First-principles data

ReSTe (space group F-43m) by PET-OMat-S (machine-learned potential) => formation enthalpy -0.41 eV per atom
Ba₂AgSb (110) (space group Fm3̄m), film thickness 11.8 Å by PBE+D3(BJ) => E_vac − E_CBM 2.14 eV
GeSiCSn (space group R3m), V_Si⁰ center, 28-atom supercell by DFT (PBE) => maximum host-atom displacement Δr_max 0.440 Å
HfMoN₂ (space group P6̄m2) by MACE-MPA-0 (machine-learned potential) => atomic volume 11.0 Å³ per atom
PtTe₂ (space group P3̄m1) by PBE+D3(BJ) (remark: doubtful) => density of states N(E) averaged over approximately EF ± 0.4 eV 0.383 states/eV per atom
lonsdaleite (C) by Tersoff (force field) => VRH shear modulus G 572.3 GPa, VRH-averaged elastic modulus E 1203 GPa, stiffness matrix element C11 1239 GPa, stiffness matrix element C12 81.61 GPa, stiffness matrix element C13 18.74 GPa, stiffness matrix element C33 1302 GPa; vs experimental value: C (diamond, Fd-3m): shear modulus 534.3 GPa (Brillouin scattering), Young's modulus 1200 GPa (natural diamond)
WMoGeSi₃ (010) (space group Amm2), film thickness 9.1 Å by RPBE => electron work function 4.04 eV
PbCd2Zn3Se6 (space group Cm), neutral Cd vacancy (site 2 of 2), 36-atom cell, from the pure elements by r2SCAN meta-GGA (remark: doubtful: it includes the strain energy of another functional's geometry) => energy of formation 2.70 eV
AuCuSn₂ (space group Imm2) by DFT (PBEsol) => formation enthalpy -0.15 eV per atom
ZrSe₃ (space group P2₁/m) by r2SCAN+D3(BJ) => length of lattice vector a 5.426 Å, b-axis lattice constant 3.759 Å, unit-cell edge length c 9.474 Å, lattice angle β of the conventional cell 97.45 °; vs experimental value: a = 5.415, b = 3.753, c = 9.473 Å (295 K, powder X-ray diffraction, on the paper's own axes)
CoSBr (space group Pmmn) by WC => density of states N(E) averaged over approximately EF ± 0.2 eV 0.331 states/eV per atom
BaSrBiNbO6 (space group I-4) by SevenNet-0+D3(BJ) (machine-learned potential) (remark: doubtful: the cell and its end members may not have kept one structure) => enthalpy of mixing ΔH_mix from the I4/m end members Ba₂BiNbO₆ and Sr₂BiNbO₆ 1.009 meV per atom